First-principles data

Na2TiN2 [P4/nmm] was studied in r2SCAN, on the structure from HSE06, where its electronic contribution to the dielectric constant (r2SCAN) equals 6.08.
ScZr3N5 [#8] was studied in HSE06, where its calculated energy band gap equals 2.37 eV.
Mn4Co2GaSi [C2] was studied in r2SCAN, where its calculated energy band gap equals 0.00 eV.
Within r2SCAN+rVV10, Li2CoBr2Cl2 [Cmmm] is found to have an average volume per atom of 20.2 Å³ per atom.
VRu3PtBe3 [#166] was studied in r2SCAN, where its net spin moment equals 0.06 μ_B/atom.
MnTi4N5 [#139] was studied in r2SCAN, where its volumetric mass density equals 5.55 g/cm3, its atomization energy per atom equals 6.25 eV per atom and its N(E_F) equals 0.36 per eV per atom.
TiMo2Al [#131] was studied in r2SCAN, where its volumetric mass density equals 7.19 g/cm3, its decomposition energy (negative if stable) equals 49 meV atom⁻¹, its atomization energy per atom equals 5.14 eV per atom and its N(E_F) equals 1.01 per eV per atom.
Measurements on KFeCl3 (Pnma) find a volume of 23.70 Å³/atom (diffraction). KFeCl3 [#62] was studied in r2SCAN+U+rVV10, where its average volume per atom equals 23.2 Å³ per atom.
Ni2AsO6 [#149] was studied in r2SCAN+U, where its average volume per atom equals 9.4 Å³ per atom.
Within r2SCAN, LaNi4Mn3O12 [#204] is found to have an average volume per atom of 9.7 Å³ per atom.
NaAlGe2As4 [I-4] was studied in HSE06, where its calculated E_g (direct) equals 0.82 eV.
Within r2SCAN+rVV10, Ni2Fe(CN)6 [#162] is found to have a maximum atomic magnetic moment μ_max of 1.60 μB, a J_s of 0.26 T and an energy by which FM order is favored over the best competing order of 1 meV per magnetic atom.
NaB2F7 [#5] was studied in r2SCAN, where its volumetric mass density equals 2.22 g/cm3 and its atomization energy per atom equals 5.07 eV per atom.
(BrF5)(ClF5) [#8] was studied in r2SCAN+rVV10, where its average volume per atom equals 13.8 Å³ per atom.
HfFeCo [#74] was studied in r2SCAN, where its volumetric mass density equals 11.54 g/cm3, its decomposition energy (negative if stable) equals 49 meV atom⁻¹, its atomization energy per atom equals 5.52 eV per atom and its N(E_F) equals 0.62 per eV per atom.
Within r2SCAN, K2P4O11 [#5] is found to have an average volume per atom of 16.5 Å³ per atom.
Within HSE06, LiLaTi2O6 [#155] is found to have a calculated E_g (direct) of 3.85 eV, a volumetric mass density of 5.04 g/cm3 and a decomposition energy (negative if stable) of 78 meV atom⁻¹.
Within r2SCAN, Ba2Al4GeSi3 [P4mm] is found to have a net spin moment of 0.00 μ_B/atom.
Within r2SCAN, CsAgPO4 [#67] is found to have a ΔE_f of -1.79 eV per atom.
Within r2SCAN+rVV10, RaS·8H2O [P2] is found to have a net spin moment of 0.00 μ_B/atom.
When In2Se3 (phase not stated) is measured, the electronic permittivity is 9.53. γ-In2Se3 [P61] was studied in r2SCAN, where its r2SCAN high-frequency relative permittivity equals 6.56.
Measurements on Li3N (P6/mmm) find a formation enthalpy of -164.6 kJ/mol (298 K). Within r2SCAN, gamma-lithium nitride is found to have a ΔE_f of -0.30 eV per atom.
As measured, FeVO4 (P-1) has a formation enthalpy of -277.72 kcal/mol (298 K). Within r2SCAN+U, ferric vanadate [#215] is found to have a ΔE_f of -1.95 eV per atom.
Within G₀W₀@r2SCAN, before the exciton, Rb3Ca2Br7 [#139] is found to have a calculated QP gap E_g (G₀W₀, no e–h interaction) of 7.01 eV.